{"formula": "(010) Hg2ZnTe3 surface", "sg": "No. 44", "case": "slab thickness = 6.7 Å", "xc": "r²SCAN", "ionization potential [eV]": 5.2}
{"formula": "β-indium monoselenide", "case": "freestanding sheet, 2L", "xc": "PBEsol+D3", "ionization potential [eV]": 5.6}
{"formula": "(110) zincblende gallium phosphide surface", "case": "slab thickness = 17.3 Å", "xc": "r²SCAN", "ionization potential [eV]": 5.6, "expt.": "ionisation energy = 5.95 eV ((110) face)"}
{"formula": "Zn2AsBr", "sg": "R3m", "case": "(11-20) surface, 6.1 Å film", "xc": "LDA", "ionization potential [eV]": 5.6}
{"formula": "(110) cubic aluminum phosphide surface", "case": "slab thickness = 11.7 Å", "xc": "PBE0@PBE", "ionization potential [eV]": 6.5}
{"formula": "(010) Cd2Hg3ZnTe6 surface", "sg": "No. 8", "case": "slab thickness = 6.7 Å", "xc": "LDA", "ionization potential [eV]": 5.4}
{"formula": "(11-20) rhombohedral aluminum carbide surface", "case": "slab thickness = 8.3 Å", "xc": "SCAN", "ionization potential [eV]": 4.9}
{"formula": "Ge5STe4", "sg": "Cm", "case": "(010) surface, 4.1 Å film", "xc": "GGA-PBEsol", "ionization potential [eV]": 4.6}
{"formula": "wurtzite AlAs", "sg": "P63mc", "case": "(10-10) surface, 10.4 Å film", "xc": "GGA-PBE", "ionization potential [eV]": 5.4, "expt.": "AlAs (F-43m): ionisation energy = 6 eV"}
{"formula": "Li3Bi (lithium bismuthide)", "sg": "No. 194", "case": "(0001) face, slab thickness = 4.2 Å", "xc": "PBE+D3(BJ)", "ionization potential [eV]": 2.8, "expt.": "Li3Bi (Fm-3m): ionisation energy = 3.6 eV (photoemissive threshold)"}
{"formula": "rutile TiO2", "sg": "P42/mnm", "case": "(110) surface, 16.2 Å film", "xc": "GGA-PBEsol", "ionization potential [eV]": 7.3, "expt.": "ionisation energy = 7.67 eV (single crystal, (110) face, UPS work function plus XPS valence-band edge)"}
{"formula": "InS (indium monosulfide)", "sg": "No. 194", "case": "freestanding sheet, 2L", "xc": "r2SCAN+rVV10", "ionization potential [eV]": 6.4}
{"formula": "(100) rutile tin dioxide surface", "sg": "No. 136", "case": "slab thickness = 12.1 Å", "xc": "GGA-PBE", "ionization potential [eV]": 8.0, "expt.": "SnO2 (P42/mnm): ionisation energy = 8.6 eV"}
{"formula": "CdZnCl4", "sg": "No. 12", "case": "freestanding sheet, 2L", "xc": "RPBE+D3", "ionization potential [eV]": 7.7}
{"formula": "Mo2S3Se", "sg": "No. 12", "case": "freestanding sheet, layer number N = 1", "xc": "PBE+D3(BJ)", "remark": "doubtful", "ionization potential [eV]": 5.9}
{"formula": "(100) KMgBi surface", "sg": "No. 129", "case": "slab thickness = 9.7 Å", "xc": "BLYP", "ionization potential [eV]": 2.8}
{"formula": "Cs2ZrF6 (cesium hexafluorozirconate)", "sg": "No. 164", "case": "(10-10) face, slab thickness = 5.4 Å", "xc": "LDA", "ionization potential [eV]": 7.5}
{"formula": "(010) Sn2Ge3SeTe4 surface", "sg": "No. 8", "case": "slab thickness = 4.2 Å", "xc": "r²SCAN", "remark": "doubtful: the k-mesh, or the interpolation on it, may be too coarse", "ionization potential [eV]": 4.6}
{"formula": "HfSSe", "sg": "No. 10", "case": "freestanding sheet, layer number N = 1", "xc": "r2SCAN+D3(BJ)", "ionization potential [eV]": 6.1}
{"formula": "1T-SnSSe", "case": "freestanding sheet, 2L", "xc": "HSEsol", "remark": "doubtful", "ionization potential [eV]": 6.4}
{"formula": "(010) HfTiSe4 surface", "sg": "No. 7", "case": "slab thickness = 19.4 Å", "xc": "HSEsol", "ionization potential [eV]": 6.2}
{"formula": "PbSnCl4", "case": "freestanding sheet", "xc": "HSE06@PBE", "ionization potential [eV]": 7.4}
{"formula": "(10-10) MgLiP surface", "sg": "No. 189", "case": "slab thickness = 5.7 Å", "xc": "RPBE", "ionization potential [eV]": 3.8}
{"formula": "Al2O3 (alumina)", "case": "(0001) surface slab, around 9 Å in thickness", "xc": "optB88-vdW", "ionization potential [eV]": 7.0}